Computed values

We ran r2SCAN on LiNbSe$_2$ (P31m) and found that its formation energy per atom is -1.19 eV per atom.

When CsAg$_5$Te$_3$ (P4$_2$/mnm) is calculated with r2SCAN+rVV10, the formation energy per atom is -0.35 eV per atom.

We ran r2SCAN on OsIrB$_2$ (P$\bar{6}$m2) and found that its formation energy per atom is -0.22 eV per atom.

We ran r2SCAN+rVV10 on SrPdF4 (P42/mmc) and found that its formation energy per atom is -2.76 eV per atom.

We ran r2SCAN on FeNiAs$_2$ (Pmc2$_1$) (spin-unpolarized) and found that its formation energy per atom is -0.11 eV per atom.

When Li$_4$V$_3$O$_8$ (P1) is calculated with r2SCAN+U, the formation energy per atom is -2.43 eV per atom.

We ran r2SCAN+D4 on S$_6$Cl$_2$ (C2) and found that its formation energy per atom is -0.07 eV per atom.

We ran r2SCAN+rVV10 on CsBrF (I4/mmm) and found that its formation energy per atom is -2.00 eV per atom.

We ran r2SCAN+U on double perovskite Ca2FeMoO6 and found that its formation energy per atom is -2.56 eV per atom.

We ran r2SCAN on BaMnBeP$_2$ (P4$_2$/mmc) and found that its formation energy per atom is -0.91 eV per atom.

We ran r2SCAN+rVV10 on LiH$_5$TeO$_6$ (P1) and found that its formation energy per atom is -1.24 eV per atom.

When Ho$_2$Th$_2$SiSe$_3$ (P4/mmm) is calculated with r2SCAN, the formation energy per atom is -1.63 eV per atom.

We ran r2SCAN on MgNi$_2$O$_2$(BO$_3$) (P2/m) and found that its formation energy per atom is -1.97 eV per atom.

When Cs$_3$Au$_3$SbP (R3m) is calculated with HSE06, the formation energy per atom is -0.54 eV per atom.

We ran r2SCAN on BaCaFe$_4$O$_8$ (P$\bar{3}$1m) and found that its formation energy per atom is -2.20 eV per atom.

We ran PBE on LuPtAl (P$\bar{6}$2m) and found that its formation energy per atom is -1.12 eV per atom.

When Ti$_4$Fe$_3$Co$_9$ (Pm$\bar{3}$m) is calculated with r2SCAN, the formation energy per atom is -0.27 eV per atom.

We ran HSE06 on inverse spinel NiMn$_2$O$_4$ (P4$_1$22) and found that its formation energy per atom is -1.77 eV per atom.

When K$_4$Au$_2$O (P$\bar{6}$2m) is calculated with r2SCAN, the formation energy per atom is -0.61 eV per atom.

When BaGeF$_6$ (R$\bar{3}$m) is calculated with r2SCAN+rVV10, the formation energy per atom is -3.42 eV per atom.

When Ca$_6$MgHg$_2$ (Immm) is calculated with r2SCAN, the formation energy per atom is -0.30 eV per atom.

We ran r2SCAN on PrMn$_2$As$_3$O$_{12}$ (P2) and found that its formation energy per atom is -1.91 eV per atom.

We ran HSEsol on BeAl$_2$Se$_4$ (R3m) and found that its formation energy per atom is -0.92 eV per atom.

We ran r2SCAN on Ca6NiZnSn (Immm) (no spin) and found that its formation energy per atom is -0.29 eV per atom.

We ran r2SCAN on LuYV2O8 (I-4m2) and found that its formation energy per atom is -3.27 eV per atom.

We ran HSE06 on AlOCl (Pmmn) and found that its formation energy per atom is -2.49 eV per atom. When it is measured, the formation enthalpy is -794.8 kJ/mol (powder, 298 K, solution calorimetry).

We ran r2SCAN on rubidium uranium fluoride (Rb2UF6) (Cmcm) and found that its formation energy per atom is -3.65 eV per atom.

When Lu$_3$Au$_2$Al$_4$ (P$\bar{6}$2m) is calculated with r2SCAN, the formation energy per atom is -0.68 eV per atom.

When TiNbMoAl (F$\bar{4}$3m) is calculated with PBE, the formation energy per atom is -0.23 eV per atom.

We ran r2SCAN on LaLuAl$_2$O$_6$ (R3) and found that its formation energy per atom is -3.56 eV per atom.

We ran r2SCAN on YCo4Al (Cmmm) and found that its formation energy per atom is -0.23 eV per atom.

When CeHgV$_2$O$_8$ (I$\bar{4}$m2) is calculated with r2SCAN, the formation energy per atom is -2.47 eV per atom.